Within DFT-LDA, Co<sub>2</sub>SSe in I-42d, No. 122 is found to have a DOS near E<sub>F</sub> (about ±0.2 eV) of 0.997 states/eV per atom.
SnCd<sub>2</sub>STe<sub>2</sub> in Imm2, No. 44 was studied in DFT (PBEsol), where its DOS near E<sub>F</sub> (about ±0.2 eV) equals 0.208 states/eV per atom.
La<sub>2</sub>Pd<sub>4</sub>Pt<sub>2</sub>In in C2/m, No. 12 was studied in HSE06 hybrid DFT, where its DOS near E<sub>F</sub> (about ±0.2 eV) equals 0.319 states/eV per atom.
V2ReS6 in Cm (on the lattice of Ta2ReS6) was studied in rev-vdW-DF2, where its DOS near E<sub>F</sub> (about ±0.2 eV) equals 0.447 states/eV per atom.
MoNi4 in I4/m (+1% biaxial strain in the (110) plane) was studied in DFT (PBEsol), where its DOS near E<sub>F</sub> (about ±0.2 eV) equals 1.046 states/eV per atom, its ΔE vs. the undeformed cell equals 2.409 meV/atom and its avg. in-plane stress (+ = tension) equals 3.474 GPa.
Hf<sub>2</sub>TaPdSi<sub>4</sub> in Pmm2, No. 25 was studied in r²SCAN-L, where its DOS near E<sub>F</sub> (about ±0.2 eV) equals 0.551 states/eV per atom.
AgCuZnGeTe4 in I-4 (-2% biaxial strain in the (001) plane) was studied in DFT (PBEsol), where its DOS near E<sub>F</sub> (about ±0.2 eV) equals 0.115 states/eV per atom, its ΔE vs. the undeformed cell equals 4.078 meV/atom and its avg. in-plane stress (+ = tension) equals -1.168 GPa.
Ru4Mo3 in I4/mmm (on the lattice of W4Mo3) was studied in DFT (PBEsol) (remark: doubtful), where its DOS near E<sub>F</sub> (about ±0.2 eV) equals 1.247 states/eV per atom.
La<sub>2</sub>AgGa in Fm-3m, No. 225 was studied in optB86b-vdW, where its DOS near E<sub>F</sub> (about ±0.2 eV) equals 1.098 states/eV per atom and its mean magnitude of the group velocity on the Fermi surface equals 2.718 10⁵ m/s.
Pt<sub>4</sub>Au<sub>3</sub> in R3, No. 146 (same cell size and shape as Pt<sub>4</sub>Cu<sub>3</sub>) was studied in r2SCAN meta-GGA, where its DOS near E<sub>F</sub> (about ±0.2 eV) equals 0.730 states/eV per atom.
Ti5VAlC3 in R3m was studied in r2SCAN meta-GGA, where its DOS near E<sub>F</sub> (about ±0.2 eV) equals 0.521 states/eV per atom, its electron spin polarization in an energy window around E<sub>F</sub> equals 48.01 % and its maximum local spin moment equals 1.322 μ_B.
Within DFT-LDA, NiFe in P42/mmc (started as Pmmm) is found to have a DOS near E<sub>F</sub> (about ±0.2 eV) of 0.878 states/eV per atom, an electron spin polarization in an energy window around E<sub>F</sub> of -40.71 % and a maximum local spin moment of 2.561 μ_B. Experimentally, NiFe (alloy, Fm-3m) has an ordered moment of 2.6 μB (for Fe, neutron diffuse scattering).
Y<sub>3</sub>PSb<sub>2</sub> in P-3m1, No. 164 was studied in r2SCAN meta-GGA, where its DOS near E<sub>F</sub> (about ±0.2 eV) equals 0.130 states/eV per atom.
TaV<sub>2</sub>CrN<sub>4</sub> in R3m, No. 160 was studied in DFT (PBEsol) (remark: doubtful), where its DOS near E<sub>F</sub> (about ±0.2 eV) equals 0.547 states/eV per atom, its electron spin polarization in an energy window around E<sub>F</sub> equals -22.64 % and its maximum local spin moment equals 1.754 μ_B.
SrAu<sub>2</sub>Ga<sub>2</sub> in P4/nmm, No. 129 (external pressure of 1 GPa) was studied in HSEsol+SOC, where its DOS near E<sub>F</sub> (about ±0.2 eV) equals 0.348 states/eV per atom.
Ba2Ag4InGe3 in P-4m2 was studied in HSE03, where its DOS near E<sub>F</sub> (about ±0.2 eV) equals 0.438 states/eV per atom.
Y<sub>2</sub>Sb in P4/nmm, No. 129 was studied in vdW-DF-cx, where its DOS near E<sub>F</sub> (about ±0.2 eV) equals 0.779 states/eV per atom, its G<sub>VRH</sub> equals 38.28 GPa, its modulus of elasticity (Hill average) equals 96.40 GPa, its C11 equals 104.7 GPa, its C12 equals 48.36 GPa and its C13 equals 36.67 GPa.
CaPt<sub>2</sub>Au<sub>4</sub> in I4/mmm, No. 139 (under uniaxial strain of +2.4% in the [110] direction) was studied in DFT-LDA, where its DOS near E<sub>F</sub> (about ±0.2 eV) equals 0.412 states/eV per atom.
Within rev-vdW-DF2, BaMnAs in P4/nmm is found to have a DOS near E<sub>F</sub> (about ±0.2 eV) of 0.666 states/eV per atom, an electron spin polarization in an energy window around E<sub>F</sub> of -33.97 % and a maximum local spin moment of 1.931 μ_B.
Within r2SCAN meta-GGA, Ti<sub>6</sub>In<sub>2</sub>N in P-3m1, No. 164 (external pressure of 3 GPa) is found to have a DOS near E<sub>F</sub> (about ±0.2 eV) of 1.054 states/eV per atom.
MoCu3 in Pm-3n was studied in DFT (PBEsol), where its DOS near E<sub>F</sub> (about ±0.2 eV) equals 0.724 states/eV per atom, its electron spin polarization in an energy window around E<sub>F</sub> equals -19.00 %, its maximum local spin moment equals 1.757 μ_B and its relative energy vs. the Pmmn polymorph equals 226.9 meV/atom.
Within DFT-LDA, WCo<sub>7</sub> in Fm-3m, No. 225 (-1% (001) biaxial strain) is found to have a DOS near E<sub>F</sub> (about ±0.2 eV) of 1.276 states/eV per atom, an electron spin polarization in an energy window around E<sub>F</sub> of -17.64 %, a maximum local spin moment of 1.557 μ_B, a spin-orbit-induced magnetic anisotropy energy (positive for an easy axis) of 0.026 meV/atom, a K<sub>u</sub> of 0.401 MJ/m³ and a M<sub>orb</sub> for the most magnetic atomic species of 0.045 μ_B.
Ti<sub>3</sub>Mo<sub>4</sub> in I4/mmm, No. 139 (external pressure of 2.5 GPa) was studied in r²SCAN+SOC, where its DOS near E<sub>F</sub> (about ±0.2 eV) equals 0.993 states/eV per atom.
Within DFT (PBEsol), NbRuCo<sub>4</sub> in F-43m, No. 216 (-0.75% (111) biaxial strain) is found to have a DOS near E<sub>F</sub> (about ±0.2 eV) of 1.383 states/eV per atom, an electron spin polarization in an energy window around E<sub>F</sub> of -38.79 %, a maximum local spin moment of 1.321 μ_B, a spin-orbit-induced magnetic anisotropy energy (positive for an easy axis) of 0.002 meV/atom, a K<sub>u</sub> of 0.021 MJ/m³ and a M<sub>orb</sub> for the most magnetic atomic species of 0.064 μ_B.